Simulation summary

r2SCAN meta-GGA gives monoclinic lithium metavanadate (C2/c) a r2SCAN electronic dielectric constant of 3.66.
r2SCAN meta-GGA predicts that HfZr₈Nb₇C₁₆ (P1̄) has a G-modulus of 197 GPa and an E-modulus of 475 GPa.
r2SCAN meta-GGA gives the (010) surface of TmLuOs (Pnma) a surface energy γ of 1.37 J/m².
r2SCAN meta-GGA predicts that Mn4Ni15Pd (P4/mmm) has a G-modulus of 96 GPa and an E-modulus of 248 GPa.
r2SCAN meta-GGA gives La₂Ag₅Al₅ (Pmmm) a B0 of 91 GPa.
HSEsol gives MgCN₂ (magnesium carbodiimide) (R3̄m) a magnetic moment per atom of 0.00 Bohr magnetons per atom.
a Pourbaix diagram (r2SCAN, with tabulated energies of ions and oxides) predicts that HoMgNi (P6̄2m) (pH: 7) has a Pourbaix decomposition energy at pH 7 and 1.23 V of 6.03 eV per atom, a dissolved plus gaseous atom fraction on an O- and H-free basis (pH = 7, E = 1.23 V) of 100 % and a volume of oxygen-bearing solid decomposition products relative to the original volume at 1.23 V and pH 7 of 0.0.
the study of a defect (r2SCAN, against HSE06's band edges) predicts that an interstitial F atom in Ag₂AlBS₄ (I4̄) has a mid-gap defect formation energy in the most favourable chemical-potential limit of 1.38 eV and a midgap interstitial formation energy E_form relative to the elemental phase of -2.72 eV.
r2SCAN+D4 predicts that rhombohedral GST-124 has an E_exfol of 16.4 meV/Å² and an exfoliation energy without dispersion correction of 5.27 meV/Å².
r2SCAN meta-GGA predicts that farringtonite-type MgCo₂(PO₄)₂ has a B0 of 87 GPa.
r2SCAN meta-GGA gives a (1 0 5)-oriented ordered W₀.₄Mo₀.₆ surface (I4/mmm) a surface energy γ of 3.22 J/m².
r2SCAN meta-GGA predicts that a (011̄1)-oriented Ti₃MoIr₂ surface (P3̄m1) has a work function of 3.78 eV.
r2SCAN+rVV10 gives a neutral Hf vacancy in NaCuHf2Se5 (Cmcm) (Hf-rich) an E_f of 6.52 eV.
r2SCAN+rVV10 gives a (1 1 0)-oriented NaAlTe₂ surface (I4/mcm) (atoms: as cut) a semilocal IP of 2.92 eV and a depth of the conduction band minimum below the vacuum level in semilocal DFT of 1.18 eV.
HSE06 with spin-orbit coupling where it matters, at 300 K predicts that Zr3N4 (Pnma) has a HSE06 density-of-states hole mass mdh of 0.82 m_0.
r2SCAN meta-GGA predicts that spinel CdSc₂S₄ has a magnetic moment per atom of 0.00 Bohr magnetons per atom.
r2SCAN meta-GGA gives Ti₆CN (P3̄1c) a volume of 14.1 A^3/atom.
r2SCAN meta-GGA predicts that WMn2Ni9 (P4/mmm) has a minimum plasma energy ħω_p over all directions of 1.03 eV, an intraband plasma frequency maximised over crystal directions of 3.34 eV, a ρλ of 17.6 10⁻¹⁶ Ω m², a resistivity times electron mean free path along the axis where the product is smallest of 12.2 10⁻¹⁶ Ω m², a resistivity–mean free path product along the least favorable axis of 138.0 10⁻¹⁶ Ω m² and a square root of the Fermi-surface average of v_F² of 2.57 10⁵ m/s.
r2SCAN+U, Reuss's bound at 300 K gives orthorhombic CaMoO₃ a bulk modulus at 300 K (Reuss average, r2SCAN+U) of 170.9 GPa.
the study of doping limits (r2SCAN+rVV10, against HSE06's band edges) predicts that monoclinic thulium(III) carbodiimide has an n-type doping limit (E_CBM − EF) of -0.09 eV, a p-type pinning energy relative to the VBM of 0.87 eV and a max(n-type doping limit below CBM, p-type doping limit above VBM) of 0.87 eV.
r2SCAN meta-GGA gives Ca2Pt2Al (C2/c) a ΔEf of -1.09 eV per atom.
r2SCAN+rVV10 predicts that LaSn₅ (P4/mmm) has a magnetic moment per atom of 0.00 Bohr magnetons per atom.
HSE06 hybrid DFT gives Ag₈Hg₃PdGe₄Te₈S₈ (C2) a calculated band gap of 0.13 eV.
the study of a defect (r2SCAN, against HSE06's band edges) predicts that an interstitial Al atom in 10H-carborundum (P3m1) has a mid-gap defect formation energy in the most favourable chemical-potential limit of 5.46 eV and a midgap interstitial formation energy E_form relative to the elemental phase of 5.46 eV.
HSE06 hybrid DFT gives SrGeSe₂ (P2₁/c) a calculated minimum direct energy gap of 1.98 eV and a calculated Eg^SOC of 1.97 eV.
r2SCAN meta-GGA gives a neutral Sc vacancy in YScSe3 (Pnma) (Sc-rich) an E_f of 6.97 eV.
r2SCAN meta-GGA predicts that Sc2ZnN (P63/mmc) has a B0 of 106 GPa.
r2SCAN+rVV10 predicts that a (3 1 0)-oriented Co₇Pt₃ surface (C2/m) has a surface energy γ of 2.53 J/m².
r2SCAN meta-GGA predicts that a (1 1 2)-oriented Mn₂CoGe surface (Imm2) has an energy of oxygen adsorption with the regularized-restored SCAN (r²SCAN) functional of -0.88 eV, an energy of carbon adsorption with the regularized-restored SCAN (r²SCAN) functional of 2.48 eV and an E_ads(C) − E_ads(O) (r2SCAN) of 3.364 eV.
r2SCAN meta-GGA predicts that YAlGe (Cmcm) has a B0 of 88 GPa.
r2SCAN meta-GGA predicts that a (3 1 0)-oriented Zn₄Si₂O₇(OH)₂·H₂O surface (Imm2) (remark: perhaps lowered by a distortion) has a surface energy γ of 0.73 J/m².
r2SCAN+rVV10 predicts that a (1 1 1)-oriented RuGa₃ surface (P4₂/mnm) has a surface energy γ of 1.60 J/m².